DFT results

According to r²SCAN, CsFeOSe in #46 has a cell volume per atom of 25 Å^3/atom. According to r2SCAN+rVV10, Mg3CdTe4 in P-4m2 has a cell volume per atom of 34 Å^3/atom. At the PBE level, SmOBr in #129 shows a cell volume per atom of 24 Å^3/atom. Experiment gives it a volume of 20.50 Å³/atom (diffraction). At the r2SCAN+U level, Zn2FeO3 in Imm2 shows a cell volume per atom of 12 Å^3/atom. According to r²SCAN, CoNi₄Ga₆ in #123 has a cell volume per atom of 13 Å^3/atom. At the r²SCAN level, M'-YTaO₄ shows a cell volume per atom of 12 Å^3/atom. In the lab, it shows a volume of 12.25 Å³/atom (diffraction). At the r²SCAN level, RuRh₈ in #71 (nonmagnetic calculation) shows a cell volume per atom of 14 Å^3/atom. According to r2SCAN+U, Lu₂CoRuO₆ in #11 has a cell volume per atom of 11 Å^3/atom. According to r2SCANh, TlMgF₃ in #148 has a cell volume per atom of 18 Å^3/atom. According to r²SCAN, Na₃NiO₄ in #31 has a cell volume per atom of 15 Å^3/atom. At the r2SCAN+U level, Mg2AlCr3O8 in R-3m shows a cell volume per atom of 10 Å^3/atom. According to r2SCAN+D4, pavonite (AgBi₃S₅) has a cell volume per atom of 25 Å^3/atom. Experimentally, it has a volume of 24.56 Å³/atom (293 K, diffraction). According to r2SCAN+U, LiFe₂Cr₃O₈ in #160 has a cell volume per atom of 10 Å^3/atom. According to HSE06+D3, Na₂Se in #194 has a cell volume per atom of 24 Å^3/atom. Measurements on Na2Se (Fm-3m) find a volume of 26.31 Å³/atom (diffraction). At the r²SCAN level, ZrMnBe₄ in #216 shows a cell volume per atom of 11 Å^3/atom. According to HSEsol, Rb₂CuAuCl₆ in #12 has a cell volume per atom of 29 Å^3/atom. At the r2SCAN+rVV10 level, BaPtAs2 in Cmcm shows a cell volume per atom of 25 Å^3/atom. According to r2SCAN+U+rVV10, MnF2·H2O in Amm2 has a cell volume per atom of 10 Å^3/atom. According to r²SCAN, GdNiBC in #129 has a cell volume per atom of 12 Å^3/atom. At the PBE level, MgS in #136 shows a cell volume per atom of 24 Å^3/atom. Experimentally, MgS (Fm-3m) has a volume of 17.61 Å³/atom (diffraction). According to r2SCAN+U, MgMnAl₂O₆ in #146 has a cell volume per atom of 9 Å^3/atom. At the r2SCAN+U level, Cs₃NiO₂(O₂)₂ in #2 shows a cell volume per atom of 23 Å^3/atom. At the r²SCAN level, CaCdS₂ in #123 shows a cell volume per atom of 22 Å^3/atom. At the HSE06+D3 level, BaGeOTeS in P212121 shows a cell volume per atom of 25 Å^3/atom.